Simulation summary

1. orthorhombic Hf3 O8 Zr1 (Amm2, #38): PBE mean atomic volume 11.4 Å³ per atom
2. trigonal Ga3 N2 Sb1 (P3m1, #156), cell parameters taken from Ga₃N₂As: r2SCAN DOS near EF (about ±0.4 eV) 0.226 states/eV per atom
3. monoclinic As2 Au1 Ga1 Zn1 (P2/m, #10): PBE DOS near EF (about ±0.2 eV) 0.329 states/eV per atom
4. trigonal C1 Mo3 N3 Ti1 (P3m1, #156), +1.6% equibiaxial strain in (0001), other strain components zero: PBEsol DOS near EF (about ±0.2 eV) 0.330 states/eV per atom, strain energy Es 12.19 meV per atom, half-trace of the in-plane stress tensor (compression negative) 12.16 GPa
5. monoclinic Si4 Ti1 W2 Zr1 (Pm, #6): PBEsol minimum distance from Zr to its nearest neighbors 2.562 Å, longest Zr bond length in the first coordination shell 2.740 Å
6. PtCu3Sn4 (P2/m): PET-OMAD-S (machine-learned potential) mean atomic volume 18.8 Å³ per atom
7. Ag2In2Si (Cm), at 8 GPa: PET-MAD-S 1.6 (machine-learned potential) mean atomic volume 17.8 Å³ per atom
8. cubic Co2 Fe1 Pt1 (Fm-3m, #225): LDA mean atomic volume 11.7 Å³ per atom
9. cubic Fe1 Ru1 (Pm-3m, #221): PBEsol mean atomic volume 12.5 Å³ per atom
10. orthorhombic F6 Na1 Tl1 Zn2 (Pmm2, #25), external pressure of 7.5 GPa: PBEsol mean atomic volume 12.4 Å³ per atom
11. trigonal Co8 Mo1 Ta1 Ti2 (P3m1, #156): PET-OMat-S (machine-learned potential) lowest optical-branch frequency at the BZ center (negative for an imaginary mode) 41.90 cm⁻¹
12. hexagonal Fe1 Ge1 Sc1 (P-62m, #189): LDA net spin moment 0.57 μ_B/atom
13. monoclinic S8 Ti5 (C2/m, #12), +1.2% equibiaxial strain in (001): SevenNet-0 (machine-learned potential) mean atomic volume 18.5 Å³ per atom
14. trigonal Al2 Ga3 In1 N6 (P3m1, #156), -1.2% equibiaxial strain in (0001): PET-MAD-S 1.6 (machine-learned potential) mean atomic volume 11.5 Å³ per atom
15. cubic Hg2 O7 Pt2 (Fd-3m, #227): PBE ΔHf -0.41 eV per atom
16. C15 CaRh₂, external pressure of 10 GPa: PBE DOS near EF (about ±0.2 eV) 1.009 states/eV per atom
17. monoclinic Al8 As10 Ga1 In1 (Cm, #8), -2% equibiaxial strain in (100): PBE mean atomic volume 23.5 Å³ per atom
18. orthorhombic S2 Se2 Sn5 Te1 (Imm2, #44), -1.5% equibiaxial strain in (010): PBEsol mean atomic volume 25.5 Å³ per atom
19. tetragonal Co2 Ir1 Ta1 (P4/mmm, #123): PBEsol lowest optical-branch frequency at the BZ center (negative for an imaginary mode) 127.6 cm⁻¹
20. rhombohedral Ge2 N4 Zr1 (R3m, #160), +3% uniaxial strain parallel to [0001]: HSE06 calculated direct gap Eg,dir 1.870 eV
21. tetragonal Ca3 F8 Pb1 (P4/mmm, #123): PBE (remark: without LO-TO splitting) highest-frequency Γ mode without LO–TO splitting 407 cm⁻¹
22. 10H-carborundum (P3m1, #156), uniaxially strained by +2% along [1-100], zero transverse strain: r2SCAN harmonic average of the effective mass of holes over crystal directions 0.555 m_e, strain energy Es 6.524 meV per atom, applied uniaxial stress (σ > 0 for tension) 10.09 GPa; vs measured: unstrained SiC (phase not stated): hole mass = 1 m_e
23. rhombohedral zinc silicon nitride (R3m, #160), external pressure of 3 GPa: HSE06@PBE calculated bandgap 2.27 eV
24. trigonal Al1 In1 N2 (P3m1, #156), -1% uniaxial strain parallel to [0001]: HSE06@PBE calculated bandgap 2.14 eV; vs measured: Al0.5In0.5N (alloy, wurtzite, P63mc): optical gap = 2.56 eV (film, sputtered on sapphire, degenerate n-type 10^20-10^21 cm-3, Burstein-Moss shifted)
25. hexagonal dipotassium peroxide (P-62m, #189): PBE (remark: doubtful) harmonic average of the effective mass of holes over crystal directions 5.291 m_e
26. trigonal Nb5 P8 Ta3 (P3m1, #156): PET-OMat-S (machine-learned potential) lowest optical-branch frequency at the BZ center (negative for an imaginary mode) 56.04 cm⁻¹
27. rhombohedral Al1 Ga3 O6 (R3, #146), +1.2% uniaxial strain parallel to [1-100]: PBEsol calculated bandgap 3.22 eV; vs measured: Al0.5Ga1.5O3 (alloy, monoclinic beta, C2/m): band gap = 5.15 eV (film, XPS energy loss onset)
28. rhombohedral C3 Nb2 Si1 Ta2 (R3m, #160): PBE DOS near EF (about ±0.2 eV) 0.542 states/eV per atom
29. monoclinic Au3 In2 Sn1 (C2/m, #12): PBE (remark: doubtful: it relaxed to a cell whose proportions differ from the given one's by over 8%) mean atomic volume 22.1 Å³ per atom
30. orthorhombic Co1 Fe1 (Cmmm, #65): AM05 DOS near EF (about ±0.2 eV) 0.876 states/eV per atom, electron spin polarization in an energy window around EF -63.51 %, maximum local spin moment 2.584 μB; vs measured: Co1 Fe1 (Pm-3m): ordered moment = 2.8 μB (for Fe, ordered alloy, approximate, neutron diffraction and magnetization)
31. LaB6 (Pm-3m): PBEsol B0 181 GPa; vs measured: bulk modulus = 164 GPa (CaB6 type)
32. monoclinic Hf1 O6 Zr2 (C2, #5): PBEsol volumetric mass density 3.395 g/cm³, average nearest-neighbor distance 1.945 Å, unit-cell parameter a 10.66 Å, b 6.189 Å, c-axis lattice parameter 6.772 Å, β (conventional cell) 90.16 °